DFT results

Compound, Symmetry, experiment, Functional, Atomic volume [A^3/atom]
I3PbTl, "Cmcm, orthorhombic", volume 40.81 Å³/atom (diffraction), optB88-vdW, 42